compound	space group	system	functional	volume [Å³ per atom]	experiment
Ba2Ag4In3Ga	P-4m2	+0.5% [110] uniaxial strain	DFT-r2SCAN	26.3	-
ZnCN2	R-3m	-	vdW-DF2	11.7	ZnCN2 (I-42d): volume = 13.16 Å³/atom (293 K, diffraction)
Ag8Pb	I4/mmm	-	DFT (LDA)	17.1	-
ZrSnO4	P-421m	-	DFT-HSE06	12.4	-
NaCdAsO4	I-4	-	SevenNet-0 (machine-learned potential)	17.3	NaCdAsO4 (Pnma): volume = 13.66 Å³/atom (293 K, diffraction)
CsCuBr3	P63/mmc	-	DFT-r2SCAN	30.8	CsCuBr3 (C2221): volume = 30.98 Å³/atom (diffraction)
C2H2N6O4	P21/c	at 4 gigapascals	r2SCAN+rVV10	9.2	C2H2N6O4 (P21/c) at ambient pressure: volume = 11.47 Å³/atom (293 K, diffraction)
Mo2Re2S7Se	P3m1	at 2 gigapascals	r2SCAN+D3(BJ)	17.4	-
Ag3Au5Al6	Amm2	at 7.5 GPa	DFT-PBEsol	15.3	-
Sr4PbO5	I4/mmm	-	DFT-r2SCAN	17.4	-
Sr2HfNbS6	P4/mmm	-	DFT-PBEsol	22.8	-
CCl2F3I	Cmce	-	rVV10	20.8	-
Ca2Pd6Ga	C2/m	-	DFT-r2SCAN	18.0	-
Au4Cu3In	I4/mmm	-	PET-OMAD-S (machine-learned potential)	15.3	-
C7H3F2Sb	P21/m	-	rVV10	12.9	-
Sc4BiS3	I4/mmm	+1% [110] uniaxial strain	DFT-r2SCAN	20.4	-
CdZrN2	I41/amd	+1.5% [001] uniaxial strain	PET-OMAD-S (machine-learned potential)	12.7	-
CuBS2	I-42d	+0.8% biaxial strain parallel to (100)	PET-OMAD-S (machine-learned potential)	13.9	-
NaCaP	F-43m	-	MS2	25.6	-
C4H8I4Sn	P-421c	-	rVV10	18.4	volume = 19.25 Å³/atom (298 K, diffraction)
PtAg3	I4/mmm	-	DFT-PBEsol	16.1	-
Y2FeCoGe4	C2	+0.75% biaxial strain parallel to (001)	DFT-r2SCAN	17.8	-
chalcopyrite CdSnAs2	-	-1% [100] uniaxial strain	DFT-r2SCAN	28.3	-
CrRu3	Pm-3m	+1.6% [001] uniaxial strain	DFT-PBEsol	13.0	-